PBEsol+DMFT gives Fe$_2$Co$_2$Al [R$\bar{3}$m] a largest local d moment surviving at long times in the paramagnet of 2.060 μ_B and a maximum equal-time d-shell moment of 2.458 μ_B.
HSE06 gives VAu$_3$ [Pm$\bar{3}$m] (remark: doubtful) a Voigt–Reuss–Hill shear modulus of 33.65 GPa, an isotropic Young's modulus in the Voigt–Reuss–Hill (VRH) scheme of 92.92 GPa, a Poisson's ratio ν$_H$ in the Hill approximation of 0.381, a polycrystalline longitudinal sound velocity of 3.384 km/s, an aggregate shear-wave velocity V$_S$ of 1.486 km/s and a Θ$_D$ (elastic) of 192.4 K.
PBEsol predicts that Cd4Mg2SeTe5 [Cm] has a hole eff. mass (directional harmonic avg.) of 0.224 m_e.
r2SCANh predicts that Ca$_3$SbBrCl$_2$ [P4/mmm] has a computed band gap of 2.60 eV.
WC predicts that tetragonal barium zirconium trisulfide has a computed band gap of 0.99 eV. When BaZrS3 (Pnma) is measured, the band gap is 1.92 eV (single crystal, 295 K, band-to-band photoluminescence).
HSE03 predicts that Y2TeS [P63/mmc] has a computed band gap of 0.00 eV.
PBEsol gives SrCu$_2$O$_3$ [Cmmm] (uniaxially strained by -1.5% along [001]) a N(E) within ~0.2 eV of E$_F$ of 0.313 states/eV per atom, a strain energy per atom of 1.126 meV per atom and a uniaxial stress (tension positive) of -1.498 GPa.
LDA gives B19 TiPd [Pmma] a N(E) within ~0.4 eV of E$_F$ of 1.162 states/eV per atom.
HSE06 gives CuBeSe2 [I-42d] (+1% uniaxial strain along [110], other dimensions held) a computed band gap of 0.00 eV.
r2SCAN+D3(BJ) gives 1T-silicon ditelluride a V/N of 27.8 A^3/atom.
PBEsol gives lithium tetrathioantimonate [I4/mmm] (6 GPa) a V/N of 15.6 A^3/atom.
HSE06 gives CaMgZnSi$_2$ [I$\bar{4}$m2] a C33 of 139.8 GPa, a C44 of 40.54 GPa, a Poisson's ratio ν$_H$ in the Hill approximation of 0.245, a polycrystalline longitudinal sound velocity of 6.097 km/s, an aggregate shear-wave velocity V$_S$ of 3.544 km/s and a Θ$_D$ (elastic) of 433.1 K.
LDA predicts that ZrAu$_2$Al [P6$_3$/mmc] has a V/N of 17.8 A^3/atom.
r2SCAN gives rubidium hexafluororuthenate(V) [R$\bar{3}$m] (remark: doubtful: two programs disagree under PBEsol) a Poisson's ratio ν$_H$ in the Hill approximation of 0.315, an aggregate shear-wave velocity V$_S$ of 1.527 km/s and a Θ$_D$ (elastic) of 201.7 K.
LDA gives Cr2CN [Ama2] a N(E) within ~0.4 eV of E$_F$ of 0.532 states/eV per atom.
mBJ gives Mg2BeCd3Te6 [P3m1] an average electron effective mass of 0.20 m_e.
MGGAC gives UCoP2 [P4/nmm] (+2% uniaxial strain along [001]) a magnetization M of 0.63 μB per atom.
r2SCAN+D3(BJ) gives Hf$_2$ZrSnS$_8$ [P$\bar{1}$] (ordered, space group P$\bar{1}$) a hole eff. mass (directional harmonic avg.) of 0.820 m_e and an energy difference ΔE with respect to the C2/m ordered configuration of 2.390 meV per atom.
SevenNet-0+D3(BJ) (machine-learned potential) gives Ca5N2SeS [Cm] a minimum optical phonon frequency ω$_{min}$ at the Γ point (imaginary modes negative) of 83.48 cm^-1.
PET-OMat-S (machine-learned potential) predicts that CaCu$_4$In$_2$Sn [R$\bar{3}$m] has a V/N of 19.8 A^3/atom.
r2SCAN gives B19 TiPt [Pmma] (+1% biaxial strain in the (100) plane) a cell length a of 4.566 angstrom, a lattice parameter b of 2.791 angstrom, a c lattice constant of 4.905 angstrom, a crystallographic density D$_x$ of 12.91 g/cm^3, an average nearest-neighbor distance of 2.732 angstrom and a shortest bond length from Pt to its first coordination sphere of 2.732 angstrom. Experimentally, TiPt (Pmma) has a = 4.592, b = 2.761, c = 4.838 Å (powder, on the paper's own axes).
MACE-MPA-0 (machine-learned potential) gives Na$_6$GeSO$_8$ [I4$_1$/amd] a C44 of 22.20 GPa, a Poisson's ratio ν$_H$ in the Hill approximation of 0.308, a polycrystalline longitudinal sound velocity of 5.258 km/s, an aggregate shear-wave velocity V$_S$ of 2.770 km/s and a Θ$_D$ (elastic) of 371.1 K.
PET-MAD-S 1.6 (machine-learned potential) predicts that ordered PbSn$_{0.5}$Si$_{0.5}$As$_2$ [I$\bar{4}$2m] has a ΔH$_f$ of 0.12 eV atom⁻¹.
WC predicts that La$_3$IrNi$_2$Pb$_3$ [P$\bar{6}$2m] has a computed band gap of 0.00 eV.
r2SCAN+SOC predicts that PbSnZnSe$_3$ [I4mm] has a V/N of 26.2 A^3/atom.
r2SCAN+rVV10 predicts that SnSi$_4$O$_9$ [C2] (1.5 GPa) (remark: doubtful) has a hole eff. mass (directional harmonic avg.) of 2.675 m_e.
PBEsol gives TiCo$_6$Ge$_6$ [P6/mmm] a N(E) within ~0.4 eV of E$_F$ of 0.783 states/eV per atom.
LDA+U predicts that LiNiO6I [P312] (remark: without LO-TO splitting) has an ω$_{max}$(Γ) of 670 cm^-1.
r2SCAN gives Zr$_4$Ta$_2$SiC$_4$ [C2/m] (2 GPa) a N(E) within ~0.4 eV of E$_F$ of 0.314 states/eV per atom.
HSE06+D3 predicts that CH$_3$N$_3$O$_2$Se [P$\bar{1}$] (-0.8% (010) biaxial strain) has a computed smallest direct gap of 5.207 eV.
rigid-ion Morse (force field) predicts that Zn2SiO4-V [Imma] (-2.4% biaxial strain in the (100) plane) has a strain energy per atom of 12.93 meV per atom and a ⟨σ$_∥$⟩ (tension positive) of -9.409 GPa.
r2SCAN predicts that Ti8Al4CN3 [P-3m1] (-2% uniaxial strain along [1-100]) has a N(E) within ~0.4 eV of E$_F$ of 0.416 states/eV per atom, a strain energy per atom of 5.056 meV per atom and a uniaxial stress (tension positive) of -6.328 GPa.